Sb2CoFeO6 in R3
functional: PET-OMat-S (machine-learned potential)
bulk modulus: 78 GPa

orthorhombic AsGa₃PSb in Imm2, #44, -1.2% uniaxial strain along [001]
functional: GLLB-SC
CBM effective mass: 0.06 m0

monoclinic silicon carbide (SiC) in Cm, #8, +1.6% uniaxial strain along [010]
functional: rSCAN
electronic density of states near the Fermi level (within about 0.2 eV): 0.191 states/eV per atom

orthorhombic ordered WS₁.₅Se₀.₅ in Pmm2, #25
functional: PET-OMAD-S+D3(BJ) (machine-learned potential)
remark: without LO-TO splitting
ω_max(Γ): 429 cm^-1

monoclinic BiSbTe₃ in P2/m, #10
functional: r2SCAN+rVV10
computed Eg: 0.32 eV

tetragonal HfO₆Pb₂Sn in I4mm, #107
functional: PBEsol
CBM effective mass: 0.32 m0

hexagonal BInN₂ in P-62m, #189
functional: r2SCAN+rVV10
remark: doubtful
orientationally averaged effective hole mass (harmonic average): 0.696 m0

tetragonal AlMn₃ in I4/mmm, #139, +2% biaxial strain in the (001) plane, other dimensions held
functional: optB86b-vdW
electronic density of states near the Fermi level (within about 0.2 eV): 0.977 states/eV per atom
Fermi-surface average of vF: 2.487 10⁵ m/s
spin polarization near the Fermi level: -50.97 %
maximum local spin moment: 2.661 μB
energy relative to the unstrained structure: 9.190 meV per atom
average in-plane normal stress (+ tensile, − compressive): 5.821 GPa

monoclinic HfPtSe₄ in P2/m, #10
functional: PBE+D3(BJ)
remark: doubtful: the gap is so narrow that the bands may be crossed or inverted
computed Eg: 0.05 eV

trigonal Se₂SnTeZn₂ in P3m1, #156, at 1.5 GPa
functional: HSE06@PBE
computed Eg: 0.62 eV

BiSbTe2 in P3m1, -1.2% uniaxial strain along [1-100]
functional: PBE+D3(BJ)
average volume per atom: 32.8 Å3/atom

MgLaLuO4 in I4mm, at 3 GPa
functional: r2SCAN
CBM effective mass: 0.55 m0

rhombohedral AlN₄Sc₂Y in R3m, #160
functional: optB86b-vdW
remark: doubtful: the gap is so narrow that the bands may be inverted
CBM effective mass: 0.26 m0

Fe2Pt3Ni3 in P-4m2, -1% biaxial strain in the (001) plane
functional: PBEsol
electronic density of states near the Fermi level (within about 0.2 eV): 0.885 states/eV per atom
spin polarization near the Fermi level: -56.12 %
maximum local spin moment: 3.008 μB
energy relative to the unstrained structure: 2.643 meV per atom
average in-plane normal stress (+ tensile, − compressive): -3.337 GPa

rhombohedral C₄Hf₃Mo in R-3m, #166, +1.5% biaxial strain in the (0001) plane
functional: PBEsol
average volume per atom: 11.9 Å3/atom

cubic perovskite barium titanate
functional: WC
remark: doubtful: it includes the strain energy of another functional's geometry
formation energy per atom: -3.22 eV/atom
measured: BaTiO3 (P4mm): formation enthalpy -3.4405 eV/atom (298 K)

O3-nickel dioxide, +2.4% biaxial strain in the (0001) plane
functional: LDA
computed Eg (direct): 0.948 eV

tetragonal ordered Cd₀.₅Zn₀.₅S in P-4m2, #115, -1.5% uniaxial strain along [100]
functional: MACE-MPA-0 (machine-learned potential)
lowest optical phonon frequency at Γ (imaginary shown as negative): 66.65 cm^-1

BaCr2Ta2O9 in Cmc21
functional: PBE+U
maximum local spin moment: 2.990 μB

tetragonal N₇Nb₄Ta₃ in I4/mmm, #139, -1% biaxial strain in the (001) plane
functional: PBE
a: 3.078 Å
c-axis lattice parameter: 31.58 Å
crystal density: 11.24 g/cm3
mean nearest-neighbour distance: 2.184 Å
minimum first-shell coordination distance d_min of Nb: 2.193 Å
distance from Nb to its farthest first-shell neighbor: 2.374 Å

trigonal Co₅Ir₅Ru₂ in P3m1, #156, -0.75% biaxial strain in the (0001) plane
functional: PBEsol
magnetic moment: 0.59 μB per atom

rhombohedral As₅B₄In in R3m, #160
functional: PBEsol
average volume per atom: 16.3 Å3/atom

trigonal Al₃Ga₂InN₆ in P3m1, #156
functional: PBE+SOC
orientationally averaged effective hole mass (harmonic average): 0.750 m0

hexagonal hafnium silicate (HfSiO₄) in P6₃mc, #186
functional: MACE-MPA-0 (machine-learned potential)
average volume per atom: 23.4 Å3/atom
measured: HfSiO4 (I41/amd): volume 10.73 Å³/atom (diffraction)